{"formula": "NiTaTi₂", "sg": "No. 123", "xc": "r2SCAN+rVV10", "energy of formation [eV per atom]": -0.17}
{"formula": "B2 NiMn", "sg": "Pm-3m", "case": "+1.5% uniaxial strain along [001]", "xc": "r2SCAN", "density of states within about 0.2 eV of the Fermi level [states/eV per atom]": 0.505, "mean Fermi velocity [10⁵ m/s]": 4.305, "spin polarisation near the Fermi level [%]": -36.16, "largest spin moment on one atom [μB]": 3.871, "energy relative to the unstrained cell [meV/atom]": 0.757, "uniaxial stress, positive in tension [GPa]": 0.827}
{"formula": "RuRb₂ClBr₅", "sg": "No. 107", "case": "lattice fixed to that of Cs₂RuClBr₅", "xc": "PBEsol", "net moment [μB per atom]": 0.22}
{"formula": "Zn₂HgCdTe₄", "sg": "No. 8", "xc": "B3LYP", "calculated band gap [eV]": 1.21}
{"formula": "V₃Se₂", "sg": "No. 139", "xc": "HISS", "density of states within about 0.4 eV of the Fermi level [states/eV per atom]": 0.475}
{"formula": "PtLaSbO₆", "sg": "No. 149", "case": "under biaxial strain of +0.8% in the (0001) plane", "xc": "PBEsol", "remark": "without LO-TO splitting", "top optical phonon [cm⁻¹]": 657}
{"formula": "ordered ZnS₀.₇₅Se₀.₂₅", "sg": "No. 25", "xc": "Stillinger-Weber (force field)", "volume [Å³ per atom]": 20.7}
{"formula": "Ag₃AuTi₂", "sg": "No. 99", "case": "lattice fixed to that of Sc₂AuAg₃", "xc": "r2SCAN", "net moment [μB per atom]": 0.25}
{"formula": "Ca₄PAsBr₂", "sg": "No. 10", "xc": "LDA", "calculated smallest direct gap [eV]": 1.370}
{"formula": "AlScCO", "sg": "No. 186", "expt.": "AlScCO (R-3m): volume = 11.55 Å³/atom (293 K, diffraction)", "xc": "PBEsol", "volume [Å³ per atom]": 11.5}
{"formula": "Al₂Ga₄PSb₅", "sg": "No. 156", "xc": "r2SCAN", "remark": "without LO-TO splitting", "top optical phonon [cm⁻¹]": 360}
{"formula": "CaSr₂GeO", "sg": "No. 123", "xc": "HSE06", "volume [Å³ per atom]": 24.2}
{"formula": "CuKCl₂", "sg": "No. 122", "case": "(001)-plane biaxial strain: +1.5%, cell clamped out of plane", "xc": "r2SCAN", "remark": "without LO-TO splitting", "top optical phonon [cm⁻¹]": 255}
{"formula": "BeNa₂GeSe₃S", "sg": "No. 1", "case": "(001)-plane biaxial strain: +1.5%, cell clamped out of plane", "xc": "HSE06", "calculated smallest direct gap [eV]": 3.155}
{"formula": "Ni₈Nb", "sg": "No. 139", "xc": "PBEsol+SOC", "net moment [μB per atom]": 0.08}
{"formula": "La₂O₂ClI", "sg": "No. 99", "xc": "HSE06", "lattice constant a [Å]": 4.099, "lattice constant c [Å]": 8.500, "density [g/cm³]": 5.489, "mean distance to the nearest neighbour [Å]": 2.694, "mean distance from Cl to its 8 nearest neighbours [Å]": 3.240}
{"formula": "Sn₃Pb₃S₄Se₂", "sg": "No. 156", "case": "under uniaxial strain of -1% in the [0001] direction", "xc": "N12", "energy relative to the unstrained cell [meV/atom]": 0.294, "uniaxial stress, positive in tension [GPa]": -0.289}
{"formula": "Mo₃HfN₄", "sg": "No. 221", "xc": "HISS", "calculated band gap [eV]": 0.00}
{"formula": "Pt₂HfS₂Se₄", "sg": "No. 8", "xc": "BEEF-vdW", "remark": "doubtful: it relaxed to a cell whose proportions differ from the given one's by over 8%", "volume [Å³ per atom]": 24.5}
{"formula": "In2Si2S3O3", "sg": "P1", "xc": "r2SCAN+D3(BJ)-ATM", "calculated smallest direct gap [eV]": 2.185}
{"formula": "LaCu4In2", "sg": "I4/mmm", "xc": "r2SCAN+SOC", "density of states within about 0.2 eV of the Fermi level [states/eV per atom]": 0.343}
{"formula": "HgNi₂FeN", "sg": "No. 123", "xc": "PBEsol", "density of states within about 0.4 eV of the Fermi level [states/eV per atom]": 0.898, "spin polarisation near the Fermi level [%]": -27.86, "largest spin moment on one atom [μB]": 2.011}
{"formula": "SbGa3P4", "sg": "P3m1", "xc": "PET-OMat-S (machine-learned potential)", "remark": "without LO-TO splitting", "top optical phonon [cm⁻¹]": 351}
{"formula": "ordered In₀.₅Ga₀.₅As", "sg": "No. 8", "xc": "HISS", "energy of mixing from InAs and GaAs in the P63mc structure [meV/atom]": 10.79}
{"formula": "MgCd₂Se₃", "sg": "No. 44", "xc": "PET-OMat-S (machine-learned potential)", "volume [Å³ per atom]": 28.9}
{"formula": "SnPdZr", "sg": "No. 186", "xc": "HSE06", "energy of formation [eV per atom]": -0.91}
{"formula": "BaSr2BPO3", "sg": "P63mc", "xc": "MACE-MPA-0 (machine-learned potential)", "bulk modulus [GPa]": 51}
{"formula": "ZnCu₂GeSe₃Te", "sg": "No. 8", "xc": "r2SCAN", "remark": "without LO-TO splitting", "top optical phonon [cm⁻¹]": 254}
{"formula": "ordered Si₀.₁₂₅Ge₀.₈₇₅O₂", "sg": "No. 1", "xc": "rigid-ion Morse (force field)", "energy of mixing from SiO2 and GeO2 in the C2/c structure [meV/atom]": 4.502}
{"formula": "SrIn2I4", "sg": "C2/m", "case": "-2.4% biaxial strain in the (010) plane", "xc": "mTASK", "calculated smallest direct gap [eV]": 3.673}
{"formula": "beta-MoSi2", "sg": "P6222", "xc": "B1WC", "calculated band gap [eV]": 0.73}
{"formula": "chalcopyrite BeSiN2", "sg": "I-42d", "expt.": "BeSiN2 (Pna21): volume = 8.36 Å³/atom (diffraction)", "xc": "PET-OMat-S (machine-learned potential)", "volume [Å³ per atom]": 8.5}